Computed values

- ordered Ga0.5Al1.5O3 (space group R32, #155): revTPSS (remark: doubtful: it includes the strain energy of another functional's geometry) formation energy from the elements -2.79 eV per atom
- ordered SnSe0.5S1.5 (space group R-3m, #166): r2SCAN meta-GGA calculated direct band gap 1.075 eV
- Pt3Al (space group Pm-3m, #221), biaxially strained by -0.8% in the (001) plane: r2SCAN meta-GGA N(E) within ~0.2 eV of EF 0.643 states/eV per atom, mean Fermi velocity ⟨vF⟩ 4.012 10⁵ m/s, strain energy per atom 2.151 meV per atom, mean in-plane normal stress in the tension-positive convention -2.943 GPa
- ordered Sn0.0625Ge0.5625Si0.375 (space group P3m1, #156): PET-MAD-S 1.6 (machine-learned potential) volume 22.4 Å³/atom
- Sc3BTl (space group Pm-3m, #221): DFT (PBE) mass per unit volume 5.631 g/cc, avg. NN distance rNN 2.540 Å, lattice constant a 4.691 Å, average distance from the Tl site to its 12 nearest neighbors 3.317 Å [measured: a = 4.52 Å (diffraction)]
- ordered PbZr0.5Ti0.5O3 (space group I4mm, #107): MACE-MPA-0 (machine-learned potential) volume 14.2 Å³/atom
- V2NbTa2C5 (space group Imm2, #44): DFT (PBE) N(E) within ~0.2 eV of EF 0.456 states/eV per atom
- TiTa (space group Cmmm, #65): rSCAN N(E) within ~0.2 eV of EF 1.691 states/eV per atom, mean Fermi velocity ⟨vF⟩ 3.637 10⁵ m/s
- Pb2P2O7 (space group P21/c, #14): DFT (PBEsol) volume 15.5 Å³/atom [measured: Pb2P2O7 (P-1): volume 13.86 Å³/atom (diffraction)]
- wurtzite-derived beta-CuGaO2, biaxially strained by -1.5% in the (100) plane: DFT (PBEsol) longest O–X distance (X = first-shell neighbor) 1.942 Å, strain along the (100) plane normal 1.953 %
- CdBr2, isolated sheet: DFT (PBEsol) wavenumber of the lowest-lying optical phonon at the Brillouin zone centre (negative if imaginary) 75.02 cm-1
- CuIn2 (space group P-3m1, #164): DFT (PBEsol) lattice constant a 3.322 Å, unit-cell edge length c 6.295 Å, mass per unit volume 8.095 g/cc, avg. NN distance rNN 2.689 Å, minimum first-shell coordination distance d_min of In 2.689 Å, longest In–X distance (X = first-shell neighbor) 2.689 Å
- spinel AlV2O4 (space group Fd-3m, #227): DFT-LDA N(E) within ~0.4 eV of EF 0.685 states/eV per atom, near-EF spin polarization 1.47 %, maximum local spin moment 0.210 μB
- CuTiO2 (space group R3m, #160): DFT (PBEsol) (remark: without LO-TO splitting) highest phonon wavenumber at q = 0 (without LO–TO splitting) 534 cm-1
- ScGa2In3N6 (space group C2/m), +2% uniaxial strain along [001]: mBJ reciprocal of the direction-averaged inverse hole effective mass 0.709 m₀
- ordered HgS0.2Se0.6Te0.2 (space group Imm2, #44): Stillinger-Weber (force field) incompressibility 51 GPa